DFT results

DFT (LDA) gives FePdPt2 in No. 123 (remark: not the ground state) a magnetic moment of 1.03 μB per atom.
DFT (PBE) gives O4Sr2Zr in No. 55 ((010) plane strained biaxially by +1%) a hole mass (harmonic mean over directions) of 1.367 m_e, an energy relative to the unstrained cell of 1.564 meV/atom and a mean in-plane stress, positive in tension of 1.762 GPa.
PW91 gives N2SbV6 in No. 149 a density of states within about 0.2 eV of the Fermi level of 0.912 states/eV per atom.
DFT (PBEsol) gives Sb4TeSe in P-3m1 a density of 6.686 g/cm³, a mean distance to the nearest neighbour of 2.933 Å, a lattice constant a of 4.166 Å, a lattice constant c of 22.92 Å and a mean distance from the Sb site to its first shell of neighbours of 3.018 Å.
DFT (PBE) predicts that F4MgMn in No. 65 (+3% uniaxial strain parallel to [010]) has a lattice constant a of 6.851 Å, a lattice constant b of 7.072 Å, a lattice constant c of 3.177 Å, a density of 3.350 g/cm³, a mean distance to the nearest neighbour of 2.049 Å and a shortest distance from Mg to its first shell of neighbours of 2.015 Å.
DFT (PBE) predicts that CN2Zr3 in No. 71 has a volume of 12.5 Å³ per atom.
DFT (PBEsol) gives Co5Cu2Ni in No. 123 a volume of 10.6 Å³ per atom.
DFT (PBEsol) gives CdAl2Se2Te2 in P1 a volume of 28.4 Å³ per atom.
DFT (PBEsol) gives Ti4InAlN2 in P-6m2 (+1.2% biaxial strain in the (11-20) plane) a volume of 13.7 Å³ per atom.
PET-OMAD-S (machine-learned potential) gives GaHgInTe4 in No. 82 ((001) plane strained biaxially by +1.5%) an energy relative to the unstrained cell of 1.195 meV/atom and a mean in-plane stress, positive in tension of 0.384 GPa.
DFT (PBEsol) predicts that natrite (CNa2O3) (+3% strain along [001], no Poisson relaxation) has an energy relative to the unstrained cell of 1.571 meV/atom and a uniaxial stress, positive in tension of 1.810 GPa.
RPBE predicts that wurtzite BP has a hole mass (harmonic mean over directions) of 0.362 m_e.
hybrid DFT (HSE06) gives monoclinic InSe in C2/m (at 0.5 GPa) (remark: doubtful: this method may have relaxed the cell to another structure than the given one) a calculated band gap of 0.00 eV. In the lab, InSe (R3m) at ambient pressure shows a band gap of 1.26 eV (300 K, Photoluminescence).
DFT (PBEsol) gives NTa in No. 186 a volume of 12.8 Å³ per atom. When NTa (P6/mmm) is measured, the volume is 11.28 Å³/atom (diffraction).
PBE+D3(BJ) gives HfZrSnS6 in P3m1 (+2% biaxial strain in the (0001) plane) a lattice constant a of 3.706 Å, a lattice constant c of 17.07 Å, a density of 4.751 g/cm³, a mean distance to the nearest neighbour of 2.574 Å, a shortest distance from Zr to its first shell of neighbours of 2.569 Å and a longest distance from Zr to its first shell of neighbours of 2.571 Å.
HSE06@PBE predicts that Ga2InP3 in No. 156 (-3% strain along [0001], no Poisson relaxation) has a calculated smallest direct gap of 1.827 eV.
WC gives AgAlCu2 in No. 65 a calculated band gap of 0.00 eV.
DFT (PBEsol) predicts that GaInNSb in No. 6 has a density of 6.096 g/cm³, a mean distance to the nearest neighbour of 2.160 Å, a lattice constant a of 6.122 Å, a lattice constant b of 3.286 Å, a lattice constant c of 8.753 Å and a β of the conventional cell of 97.72 °.
DFT (PBEsol) gives a sheet of OSSn2 (+2% in-plane biaxial strain) (remark: doubtful) an electron affinity of 3.62 eV.
rigid-ion Morse (force field) predicts that MgNiO2 in No. 166 ((0001) plane strained biaxially by +1.2%) has a volume of 9.5 Å³ per atom.
hybrid DFT (HSE06) gives SnSiC2 in P63mc (+4.5% shear strain between [1-100] and [0001]) a calculated band gap of 1.88 eV.
DFT (PBEsol) gives ClPZr in No. 115 a formation energy of -0.90 eV per atom.
DFT (PBEsol) gives AlGaO3 in No. 8 ((010) plane strained biaxially by -3%) a calculated band gap of 3.27 eV. In the lab, AlGaO3 (alloy, R-3c) shows a band gap of 6.45 eV (film, XPS energy-loss onset).
MACE-MPA-0+D3(BJ) (machine-learned potential) gives BaPbZr2O6 in Fm-3m a shear modulus (Hill average) of 83.63 GPa, a Young's modulus (Hill average) of 214.2 GPa, an elastic constant C11 of 308.1 GPa, an elastic constant C12 of 89.80 GPa, an elastic constant C44 of 69.91 GPa and a Poisson's ratio (Hill average) of 0.280.